r²SCAN gives LaYGaAl (F4̄3m, No. 216) a L* value of 83, a CIELAB a* of 1, a b* of 0.00 and a chroma C* of 1. r2SCAN+U predicts that AgCuF5 (P-1) has an atomic volume of 14 Å³/atom. r2SCAN+U gives CuPt₂RhO₆ (Cmmm, No. 65) a net magnetization of 0.2 μ_B/atom. r²SCAN gives In₃Ga₈Sn₃ (Immm, No. 71) a spectral reflectance R(λ) at 450 nm of 83 %, a spectral reflectance R(λ) at 550 nm of 83 %, a spectral reflectance R(λ) at 633 nm of 83 % and a spectral reflectance R(λ) at 650 nm of 83 %. r2SCAN+rVV10 predicts that Ni₂WSe₄ (I4̄2m, No. 121) has an unsigned on-site spin magnetic moment (Ni, w/ SOC) of 0.66 Bohr magnetons. HSE06 predicts that K₄SiSe₄ (P4₂/nmc, No. 137) has a computed band gap E_g of 3.2 eV. r2SCAN+rVV10 shifted to the HSE06 gap predicts that Rb3TlTh2S6 (C2/m) has a computed energy difference ΔE (absorption onset minus band gap) of 0.75 eV, an E_onset (direct absorption, α = 10/μm) of 3.16 eV, a direct absorption coefficient at 589 nm of 0.00 per μm and a maximum theoretical PV efficiency for a 0.5-micrometer-thick absorber (direct absorption only) of 5.0 %. r²SCAN gives Sc₃Hf₃TaN₈ (R3̄m, No. 166) a computed band gap E_g of 0.0 eV. r²SCAN gives FeSn₂ (Fm3̄m, No. 225) an atomic volume of 22 Å³/atom. Experiment gives FeSn2 (I4/mcm) a volume of 18.92 Å³/atom (295 K, diffraction). r2SCAN+rVV10 gives CuAuTe₂ (C2/m, No. 12) (remark: elastically unstable) a C44 of 5.7 GPa, a C55 of 29.5 GPa, a C66 of -7.8 GPa, a C15 of -16.1 GPa, a C25 of 4.9 GPa and a C35 of -6.1 GPa. r²SCAN predicts that Cs₃U₂O₆(AsO₄) (C2/c, No. 15) has a formation energy of -2.7 eV/atom. r²SCAN predicts that Hf₂TiFe (Imm2, No. 44) has a formation energy of 0.0 eV/atom.